pyrochlore Nd2Pt2O7 / GGA-PBEsol / maximum spin magnetic moment on a single atom: 2.831 Bohr magnetons
Mg6TiO8 in Fm-3m, Sb substituting for Mg, 1 in 24 / r²SCAN+rVV10 / maximum spin magnetic moment on a single atom: 0.292 Bohr magnetons
MgVO3 in #63, (110) surface plane, film thickness 14.0 Å / r²SCAN / maximum spin magnetic moment on a single atom: 0.790 Bohr magnetons
CrTe2I in C2/m, sheet, 2 layers / r²SCAN+rVV10 / maximum spin magnetic moment on a single atom: 3.332 Bohr magnetons
Na2PuCl6 in C2/m / HSE / maximum spin magnetic moment on a single atom: 4.245 Bohr magnetons
Ti4CrC2N3 in #160, F_N defect (site 1 of 3), substituted fraction x = 1/12 / HSE / maximum spin magnetic moment on a single atom: 2.534 Bohr magnetons
angelellite (Fe4As2O11) in P-1 / r²SCAN+rVV10 (remark: not the ground state) / maximum spin magnetic moment on a single atom: 4.046 Bohr magnetons [measured: ordered moment = 3.34 μB (for Fe, neutron powder diffraction)]
RuTlF6 in #166, (11-20) surface plane, film thickness 7.7 Å / HSE / maximum spin magnetic moment on a single atom: 2.269 Bohr magnetons
MnIn2HfO6 in R3 / BLYP / maximum spin magnetic moment on a single atom: 4.436 Bohr magnetons
La2FeSnO6 in #148 / r²SCAN+rVV10 (remark: not the ground state) / maximum spin magnetic moment on a single atom: 3.543 Bohr magnetons
MgGeNb2O8 in #8, Ti_Nb defect (site 2 of 2), substituted fraction x = 1/8 / GGA-PBEsol / maximum spin magnetic moment on a single atom: 0.079 Bohr magnetons
MnAu8Cu2, (110) thin film, thickness: approx. 8 Å, indexing: ordered cell, substitution: Pd for outermost Au / HSE (remark: doubtful: the result may have an error that comes from the set-up or the analysis) / maximum spin magnetic moment on a single atom: 4.463 Bohr magnetons